DFT results

BeCdS4Zn2 (space group P-42m) by SevenNet-0 (machine-learned potential) => transverse speed of sound in a polycrystal 2.745 km/s, elastic Debye temperature 337.4 K
ScGa2AlN4 (space group P-42m), -2.4% biaxial strain in the (100) plane, other dimensions held by r²SCAN => energy relative to the unstrained cell 18.10 meV/atom, mean in-plane stress, positive in tension -10.39 GPa
lonsdaleite Si by DFT-LDA => volume 19.8 Å³/atom; vs experiment: Si (Fd-3m): volume = 20.02 Å³/atom (298 K, diffraction)
TiMoNi (space group I4mm) by r2SCAN+rVV10 => resistivity times mean free path, ρλ (in the basal plane) 10.17 10⁻¹⁶ Ω m², resistivity times mean free path, ρλ (along c) 16.40 10⁻¹⁶ Ω m²
Hf2N4NbV (space group P3m1) by MACE-MPA-0 (machine-learned potential) => lowest optical phonon at the zone centre (negative if imaginary) 89.43 cm⁻¹
AuHg2InTe4 (space group I-42m) by r²SCAN => density 7.376 g/cm³, mean distance to the nearest neighbour 2.779 Å, lattice constant a 6.502 Å, lattice constant c 13.03 Å, mean distance from the Au site to its 4 nearest neighbours 2.739 Å
C2Hf2Zr (space group R-3m) by GGA-PBEsol => resistivity times mean free path, ρλ (in the basal plane) 16.26 10⁻¹⁶ Ω m², resistivity times mean free path, ρλ (along c) 28.78 10⁻¹⁶ Ω m², Poisson's ratio (Hill average) 0.287, longitudinal speed of sound in a polycrystal 5.041 km/s, transverse speed of sound in a polycrystal 2.755 km/s, elastic Debye temperature 372.4 K
GeLa2Si (space group Pmc2_1) by GGA-PBEsol => energy of formation -0.81 eV/atom
Hf2S2Se4Ti (space group C2) by PBEsol+DMFT => largest lasting moment of a d shell in the paramagnet 0.000 μB, largest instantaneous moment of a d shell 1.438 μB
MgTiZn (space group P4/nmm) by r²SCAN (remark: without LO-TO splitting) => top optical phonon 273 cm-1
Al3CoGe2Sc3 (space group P-62m), +1.5% biaxial strain in (10-10), no Poisson relaxation by SevenNet-l3i5 (machine-learned potential) => lowest optical phonon at the zone centre (negative if imaginary) 114.7 cm⁻¹
Al6Mn3Nb2V (space group Imm2) by GGA-PBEsol => energy of formation -0.25 eV/atom